SrCu2As2 [P4/nmm]; HSE; calculated band gap 0.00 eV [expt.: SrCu2As2 (I4/mmm): band gap = 0 eV (a metal, no gap)]
tricobalt tellurate (Co3TeO6) [R3], Li at the Co position (site 3 of 3), 1 in 12; GGA-PBEsol (remark: not the ground state); lattice constant a 5.112 Å; lattice constant c 13.76 Å; mean distance from the doped site to its 6 nearest neighbours 2.162 Å; change in volume per atom -0.807 %
UCrO4 [P21/c]; r²SCAN; magnetic moment 0.67 μB/atom
MoRu2Ni, (100) film, about 8 Å thick ({11-20} on the underlying hexagonal axes), with Co for the outermost Ni; r²SCAN (remark: doubtful); work function 4.30 eV
TiMo2TaSi4 [Pmm2]; rev-vdW-DF2; density of states within about 0.4 eV of the Fermi level 0.504 states/eV per atom
PtPd9Zn2 [P4/mmm], neutral missing Pd atom (site 3 of 4), 48-atom cell; r²SCAN; mean outward shift of the defect site's first shell of neighbours -0.055 Å; largest shift of a host atom 0.088 Å
Hf2Ti3Ge4 [P21/c], (100) surface, 12.9 Å film; r²SCAN; surface energy 1.74 J/m2
Co3Si [P63/mmc], Cu at the Co position, 1 in 18; r²SCAN; substitution energy 0.33 eV
La3ZnIn2 [P4/mmm], (110) surface, 5.3 Å film; HSE; work function 2.93 eV
InGa3N3As [Cm], Si at the N position (next to 3 Ga and 1 In), 1 in 12; GGA-PBEsol; substitution energy 1.24 eV
BaCaZn, (100)-oriented slab, about 14 Å thick (on the ordered crystal's own axes); HISS+SOC; density of states within about 0.2 eV of the Fermi level 0.807 states/eV per atom
In4PAs3 [R-3m], neutral missing P atom, 32-atom cell, from the pure elements; PET-OMat-S (machine-learned potential); formation energy 0.15 eV
MgAgCl3 [P-31m], (10-10) surface, 5.7 Å film; GGA-PBEsol; ionization potential 7.05 eV
H6AlO4I [C2/c], Sn at the Al position, 1 in 4; r2SCAN+D3(BJ); net spin moment of the cell 1 μB; largest spin moment on one atom 0.237 μB
indium vanadate-V, Cd at the vanadium position, 1 in 4; PBEsol+SOC (remark: doubtful: the moment doesn't fit the electron count, so bands are partly filled on this k-mesh); net spin moment of the cell 1.922 μB; largest spin moment on one atom 0.300 μB; largest orbital moment on one atom, in size 0.017 μB
MgY2GeO6 [R-3]; r²SCAN (remark: doubtful); hole mass (harmonic mean over directions) 1.164 m_e
MgInSnBi [P4mm], (110) surface, 12.2 Å film; MGGAC (remark: doubtful: the cells may differ in a second way, such as a distortion that only some of them made, so their differences needn't come from the stated change); work function 4.15 eV
Ta2S3, (110)-oriented slab, about 11 Å thick, with Nb for the outermost Ta; GGA-PBEsol; work function 3.37 eV
Au2Ag2In [R3m], neutral Au-on-Ag antisite defect (next to 9 Ag and 3 Au), 35-atom cell; r²SCAN; density of states within about 0.4 eV of the Fermi level 0.306 states/eV per atom
Mo2ReS4Se2 [Cm], 2D sheet, 1 layer; optB88-vdW; calculated band gap 0.00 eV
Au5Ag, (10-10)-oriented slab, about 9 Å thick ({11-20} on the underlying hexagonal axes), with Cu for the outermost Au; rev-vdW-DF2; work function 4.79 eV
Nb2VAu2 [I4/mmm], Ti at the vanadium position, 1 in 5; PET-OMat-S (machine-learned potential); substitution energy -0.14 eV
silicon carbide (SiC) [P3m1], Ni at the Si position (site 5 of 5), 1 in 35; GGA-PBEsol; net spin moment of the cell 2 μB; largest spin moment on one atom 0.790 μB
HfPd8Al2 [Immm], neutral Hf self-interstitial, 33-atom cell; GGA-PBEsol; density of states within about 0.4 eV of the Fermi level 0.305 states/eV per atom
W3S5Te [Cm]; GFN1-xTB (tight binding) (remark: doubtful: it relaxed to a cell whose proportions differ from the given one's by over 8%); calculated band gap 1.40 eV
bismuth metasilicate (Bi2SiO5) [Cmc21], Ga at the Si position, 1 in 4; GW (G0W0@HSE06); calculated widest gap near the Fermi level 2.398 eV; calculated gap between filled and empty levels 1.953 eV
PbZnTe2, neutral Te vacancy (next to 3 Pb) in a sheet, 36-atom cell, from the pure elements; PBEsol+D3 (remark: doubtful: it includes the strain energy of another functional's geometry); formation energy 1.57 eV
YScPd [Pnma]; GGA-PBEsol; density of states within about 0.4 eV of the Fermi level 1.069 states/eV per atom
Ta2Nb2CN [P3m1], (11-20) surface, 4.7 Å film; HSE (remark: doubtful: it includes the strain energy of another functional's geometry); surface energy 3.20 J/m2
Y2Sb, (001)-oriented slab, about 8 Å thick, with Lu for the outermost Y; LDA; work function 3.09 eV
ScGaAl [P-6m2], W at the Sc position, 1 in 12; HSE (remark: doubtful); substitution energy 3.27 eV
potassium trichloride (KCl3) [P-1]; GW (G0W0@r2SCAN); calculated smallest direct gap 5.396 eV